First-principles data

Within r²SCAN+rVV10, Ni2SiO4 in Fd-3m is found to have a volume of 9 Å³ per atom. Experimentally, it has a volume of 9.30 Å³/atom (293 K, diffraction).

Within rVV10, ordered VSe1.25S0.75 in Cm is found to have a bulk modulus of 37 GPa.

Within AM05, Ni3In2Ge in P6/mmm is found to have a density of states within about 0.2 eV of the Fermi level of 0.563 states/eV per atom.

Within DFT (r2SCAN), Mg3Pd6Ag2Au in C2/m ((001) plane strained biaxially by +1.6%) (remark: without LO-TO splitting) is found to have a highest zone-center phonon frequency of 244 cm⁻¹.